Computed values

Compound; Space group; Case; experiment; Functional; Remark; Result
Al5InAs6; C222; -; -; DFT-r2SCAN; -; formation energy -0.6 eV/atom
SnTiTe4; P3m1; fixed ZrSnTe4 cell; -; r2SCAN+D3(BJ); -; near-Fermi-level density of states (DOS, window half-width ≈ 0.2 eV) 0.422 states/eV per atom
RhVNb2; P4/mmm; -; -; SG4; -; calculated band gap 0.0 eV
barium metatantalate; P4/mmm; -; -; DFT-HSE06; doubtful: it includes the strain energy of another functional's geometry; formation energy -3.1 eV/atom
AuPdPt2Sr8; P-1; -; -; DFT-r2SCAN; -; "longitudinal wave velocity of the polycrystalline aggregate 2.426 km s⁻¹; speed of sound (shear waves, polycrystal) 1.251 km s⁻¹; θ_D from elastic constants 121.8 K"
BaCrO3; Pm-3m; on the lattice of BaMoO3; -; r2SCAN+SOC; -; "near-Fermi-level density of states (DOS, window half-width ≈ 0.2 eV) 0.784 states/eV per atom; maximum local spin moment 2.229 μ_B; largest single-atom μ_orb (magnitude) 0.038 μ_B"
hexagonal mercuric oxide; -; (11-20) in-plane biaxial strain of +1.5%; unstrained HgO (Imm2): volume = 16.13 Å³/atom (diffraction); HSE06+D3(BJ); -; mean atomic volume 17 Å³ per atom
InTlNa2F6; R3; -; -; MS0; -; conduction-band effective mass 0.81 m_0
cinnabar (HgS); P3221; +2% biaxial strain in the (0001) plane; unstrained HgS (P3121): highest zone-centre phonon = 342 cm⁻¹ (Raman and infrared spectroscopy); PET-OMAD-S+D3(BJ) (machine-learned potential); without LO-TO splitting; highest-frequency Γ mode without LO–TO splitting 327 cm^-1
A15 AuTi3; -; -; a = 5.096 Å (diffraction); DFT-r2SCAN; -; "a-axis length 5.084 Å; density ρ 8.608 g/cm3; ⟨d_NN⟩ 2.617 Å"
Fe4MgCaO6; C2/m; -; -; DFT-PBEsol; -; formation energy -1.5 eV/atom
dimanganese phosphide; P4/nmm; fixed Mn2As cell; -; optB88-vdW+SOC; -; net magnetic moment μ 1.9 μB/atom
AgAu2InSb2; P-4m2; -; -; DFT-HSE06; -; near-Fermi-level density of states (DOS, window half-width ≈ 0.2 eV) 0.283 states/eV per atom
Al2SbAs; P-4m2; 1 + 1 superlattice; -; mBJ; -; directionally averaged hole effective mass (harmonic mean) 0.261 m_0
Sc6P3TeSe2; C2/m; -; -; DFT-PBEsol; -; mean atomic volume 20 Å³ per atom
Sc2B3N5; Imm2; -; -; r2SCAN+SOC; -; mean atomic volume 8 Å³ per atom
BaO3; Aea2; external pressure of 2.5 GPa; -; DFT-HSE06; -; mean atomic volume 16 Å³ per atom
PdV2CaO8; P-3; -; -; DFT-PBEsol; -; formation energy -2.0 eV/atom
Sr2TeBr2; R-3m; uniaxial strain ε = +2.25% along [0001]; -; DFT (LDA); -; mean atomic volume 35 Å³ per atom
Cd2AgZr; P4/mmm; -; -; DFT-HSE06; -; "near-Fermi-level density of states (DOS, window half-width ≈ 0.2 eV) 0.801 states/eV per atom; Fermi velocity averaged over the Fermi surface 4.385 10⁵ m/s"
Zn3Cu2; P-3m1; -; -; PET-OMAD-S (machine-learned potential); -; "C44 31.24 GPa; Voigt-Reuss-Hill Poisson ratio ν_VRH 0.354; longitudinal wave velocity of the polycrystalline aggregate 4.344 km s⁻¹; speed of sound (shear waves, polycrystal) 2.065 km s⁻¹; θ_D from elastic constants 286.9 K"
MnMg2I6; C2/m; -; -; PBEsol+DMFT; -; "largest persistent d-electron local moment in the paramagnet 4.871 μ_B; max. instantaneous d moment 4.884 μ_B"
GaCuPdTi; F-43m; -; -; MACE-MPA-0 (machine-learned potential); -; formation energy -0.5 eV/atom
Cs2RbKCl3F; Pm; -; -; DFT-PBEsol; -; formation energy -2.1 eV/atom
Ca3STe2; P-3m1; -; -; PET-OMAD-S (machine-learned potential); -; formation energy -1.8 eV/atom
NaKPH; P3m1; -; -; DFT-PBEsol; -; θ_D from elastic constants 274.7 K
NbNa3S2Se2; Fmm2; -; -; DFT (LDA); -; conduction-band effective mass 1.40 m_0
Cs2Rb4OTe2; C2/m; -; -; DFT-r2SCAN; -; formation energy -1.2 eV/atom
LaCaNaBr6; P3; (11-20) in-plane biaxial strain of -1.5%; -; DFT-PBEsol; -; mean atomic volume 27 Å³ per atom
In3MgBa2; Cm; -; -; vdW-DF-C09; -; near-Fermi-level density of states (DOS, window half-width ≈ 0.2 eV) 0.543 states/eV per atom
Cd2CaO3; P-3m1; -; -; MACE-MPA-0 (machine-learned potential); -; formation energy -1.8 eV/atom
Ca2ThS4; Cmmm; -4.5% uniaxial strain along [001], other dimensions held; -; PET-MAD-S 1.6 (machine-learned potential); -; "energy difference ΔE with respect to the unstrained lattice 21.34 meV per atom; axial stress under uniaxial loading (tensile positive) -5.721 GPa"